First-principles data

PBEsol+DMFT predicts that intermetallic Au4Ni3 (Cm, #8) has a largest lasting moment of a d shell in the paramagnet of 0.418 μB, a largest instantaneous moment of a d shell of 1.018 μB and a mass enhancement of the quasiparticles of 2.683.

r2SCAN+rVV10 predicts that TlInBiH (thallium indium bismuth hydride) (P3m1, #156) has an electron effective mass of 0.17 m_e.

HSE06 predicts that rock-salt ZnO (Fm-3m) (-1.5% uniaxial strain along [111]) has an electron effective mass of 0.23 m_e. When unstrained ZnO (hexagonal, P63mc) is measured, the electron mass is 0.27 m_e (300 K).

r2SCAN gives lithium iron(III) oxide (I41/amd, #141) a magnetic moment of 1.22 μB/atom.

PBEsol predicts that Hf5ZrS3 (hafnium zirconium sulfide) (R3, #146) has a calculated band gap of 0.00 eV.

r2SCAN predicts that Ba4ZrTaRu2O12 (R-3m, #166) (-1% biaxial strain in the (0001) plane) has a density of states within about 0.4 eV of the Fermi level of 0.227 states/eV per atom, a spin polarisation near the Fermi level of -98.88 %, a largest spin moment on one atom of 0.945 μB, an energy relative to the unstrained cell of 2.094 meV/atom and a mean in-plane stress, positive in tension of -2.391 GPa.

HSE12s+SOC predicts that PdAl6 (P4/mmm) has a volume of 16.8 Å³/atom.

HSE06 predicts that InGaAlSb3 (indium gallium aluminum antimonide) (Cm, #8) (-3% uniaxial strain along [001]) has a volume of 30.6 Å³/atom.

PET-OMat-S (machine-learned potential) gives intermetallic Zr2FeIn (P4/mmm, #123) a shear modulus (Hill average) of 26.33 GPa, a Young's modulus (Hill average) of 72.81 GPa, an elastic constant C11 of 163.1 GPa, an elastic constant C12 of 73.94 GPa, an elastic constant C13 of 75.37 GPa and an elastic constant C33 of 156.9 GPa.

r2SCAN+rVV10 predicts that Ag2MoTe4 (I-42m) has an elastic constant C13 of 13.38 GPa, an elastic constant C33 of 28.99 GPa, an elastic constant C44 of 12.48 GPa and a Poisson's ratio (Hill average) of 0.255.

LDA predicts that ScSiIO6 (P312, #149) has an onset of strong absorption (10 per μm) of 2.116 eV, a reflectance at 589 nm of 32.94 %, a refractive index at 589 nm of 3.636, an extinction coefficient at 589 nm of 0.441, a refractive index at 193 nm of 1.539 and an extinction coefficient at 193 nm of 1.580.

rev-vdW-DF2 gives vacancy-ordered double perovskite rubidium hexabromopalladate a formation energy of -1.25 eV/atom.

AM05 gives intermetallic SrPdAl (P-62m, #189) a formation energy of -0.51 eV/atom.

SCAN predicts that indium monotelluride-I (+2.4% uniaxial strain along [001], other dimensions held) has a median energy of the optical transitions of 3.180 eV.

LDA predicts that In3Al2B3P8 (P222, #16) has an electron effective mass of 0.60 m_e.

r2SCAN predicts that intermetallic Y3Ni2Cu3 (P-62m, #189) has a calculated band gap of 0.00 eV.

HSE06 predicts that AgIn3P2Te2 (P-4m2, #115) has a calculated band gap of 0.81 eV.

PBEsol+U gives Cs3NbO2S2 (Imm2, #44) (on the lattice of Cs3VO2S2) a calculated band gap of 3.17 eV.

PET-MAD-S 1.6 (machine-learned potential) predicts that TlAuSe (Cmcm) has a formation energy of -0.32 eV/atom.

PBEsol predicts that intermetallic Fe4Pd3Pt2 (Imm2, #44) has a volume of 13.5 Å³/atom.

PBEsol gives MgHg4S5 (magnesium mercury sulfide) (P3m1, #156) (-1% uniaxial strain along [1-100]) a volume of 24.9 Å³/atom.

SevenNet-l3i5 (machine-learned potential) predicts that Mg3SnSi2O8 (C2/m, #12) (remark: without LO-TO splitting) has a highest zone-center phonon of 890 cm-1.

PBEsol predicts that LuIn3C3 (P63/mmc) has a density of 8.417 g/cm³, a mean distance to the nearest neighbour of 2.289 Å, a lattice constant a of 3.674 Å, a lattice constant c of 18.75 Å and a mean distance from the Lu site to its 6 nearest neighbours of 2.530 Å.

MEAM (force field) gives Ni2Fe3Co2 (Imm2) a lowest optical phonon at the zone centre (negative if imaginary) of 31.38 cm⁻¹.

PET-OMat-S (machine-learned potential) predicts that TaCrSi3C5 (P3m1) has a bulk modulus of 183 GPa.

LDA predicts that wurtzite silicon carbide (started as wurtzite) has a volume of 10.3 Å³/atom. In experiments on it, the volume is 10.34 Å³/atom (diffraction).

mTASK predicts that LaCoZn3 (Pm-3m) has a calculated band gap of 0.00 eV.

r2SCAN+D3(BJ) predicts that C10H24Cu2N4O8 (P-1) (at 1 GPa) (remark: not the ground state; without LO-TO splitting) has a highest zone-center phonon of 3189 cm-1.

mBEEF gives In2GaAl2N5 (indium gallium aluminum nitride) (I-4m2, #119) a hole mass (harmonic mean over directions) of 0.452 m_e.

PET-OMat-S (machine-learned potential) predicts that TiScO3 (titanium scandium oxide) (Pm-3m, #221) has a volume of 11.4 Å³/atom.

LDA predicts that epsilon-tricobalt nitride (no spin) (remark: doubtful: it includes the strain energy of another functional's geometry) has an energy relative to the ferromagnetic start of -6.57 meV per Co atom.

SevenNet-0 (machine-learned potential) predicts that Ti3Ru2NiGa2Al (Amm2, #38) has a bulk modulus of 151 GPa.